GGA-PBEsol predicts that LaNiO3 (R-3c) has a length of lattice vector a of 5.412 Å, a c of 12.94 Å, a crystal density of 7.457 g cm⁻³ and a mean NN distance of 2.021 Å. As measured, LaNiO3 (R-3c) has a = 5.462 Å (rhombohedral perovskite, 300 K, hexagonal setting, high-resolution synchrotron powder XRD) and a density of 7.212 g/cm³ (perovskite, from unit-cell volume).
GGA-PBE predicts that Pt2Ir2SiGe3 (Pm) has an electronic density of states near the Fermi level (within about 0.2 eV) of 0.156 states/eV per atom.
DFT-LDA predicts that In4Al2Sb2PN3 (Pm) (remark: doubtful: it includes the strain energy of another functional's geometry) has a formation energy of -0.31 eV/atom.
PET-OMat-S (machine-learned potential) predicts that Ge3Sn2SiN8 (Pm) (+3% axial strain in the [100] direction) has an atomic volume of 13.9 Å^3/atom.
GGA-PBE gives A-type Y2O3 (at a pressure of 5 GPa) a length of lattice vector a of 3.642 Å, a c of 5.786 Å, a crystal density of 5.642 g cm⁻³, a mean NN distance of 2.260 Å, a shortest Y–X distance (X in the first shell) of 2.188 Å and a longest Y–neighbour distance in the first coordination sphere of 2.546 Å. In the lab, Y2O3 (Ia-3) at ambient pressure shows a density of 5.031 g/cm³ (theoretical density of full-dense solid).
GGA-PBE predicts that CsTlTiBr6 (P3m1) (remark: doubtful) has an average electron effective mass of 2.45 m_e.
r2SCAN meta-GGA gives InScO3 (P3m1) (under biaxial strain of -2.4% in the (11-20) plane) a strain-induced change in total energy of 9.496 meV atom⁻¹ and a mean in-plane normal stress in the tension-positive convention of -5.123 GPa.
GGA-PBEsol predicts that Pb3ZrHf2O9 (Amm2) has a computed minimum direct band gap of 2.805 eV.
GGA-PBE predicts that BaCo4In2Ge4 (I-42m) has a length of lattice vector a of 6.802 Å and a c of 8.390 Å.
GGA-PBE gives CsPbClBr2 (P4/mmm) (at a pressure of 1.5 GPa) a length of lattice vector a of 5.888 Å, a c of 5.584 Å, a crystal density of 4.593 g cm⁻³, a mean NN distance of 3.106 Å, a shortest Pb–X distance (X in the first shell) of 2.792 Å and a longest Pb–neighbour distance in the first coordination sphere of 2.944 Å.
PET-OMat-S (machine-learned potential) predicts that SiC (P6_3mc) (under biaxial strain of +0.5% in the (0001) plane) has an atomic volume of 10.6 Å^3/atom. Experiment gives unstrained SiC (R3m) a volume of 10.35 Å³/atom (diffraction).
HSE06+D3(BJ) predicts that Cu2O (Pn-3m) (+1.5% uniaxial strain along [111]) has a computed bandgap of 2.08 eV. Measurements on unstrained Cu2O (Pn-3m) find a band gap of 2.17 eV.
PBE+D3(BJ) predicts that Bi4Sb2Te9 (C2/m) (-1.5% axial strain in the [010] direction) has an atomic volume of 32.8 Å^3/atom.
GGA-PBE predicts that HfTa3O8 (Pmmm) (-4.5% uniaxial strain along [010], other dimensions held) has an electronic density of states near the Fermi level (within about 0.4 eV) of 0.377 states/eV per atom.
r2SCAN meta-GGA gives hexagonal-diamond Ge an elastic stiffness c44 of 44.05 GPa, a Poisson's ratio from the Hill-averaged bulk and shear moduli of 0.195, an empirical Vickers hardness estimate of 8.166 GPa, a polycrystalline longitudinal elastic wave velocity v_l of 5.197 km/s, a transverse sound velocity v_t of the polycrystalline aggregate of 3.198 km/s and an elastic-constant Debye temperature T_D of 370.5 K. Measurements on Ge (Fd-3m) find a Poisson's ratio of 0.273 (300 K), a longitudinal speed of sound of 5.41 km/s and a transverse speed of sound of 3.1 km/s (293 K). Measurements on Ge (diamond, Fd-3m) find a Knoop hardness of 7.65 GPa (300 K) and a Debye temperature of 370 K (0 K).
PET-MAD-S 1.6 (machine-learned potential) gives AgCuSn8 (C222) a VRH shear modulus G of 9.67 GPa and a VRH Young's modulus of 27.31 GPa.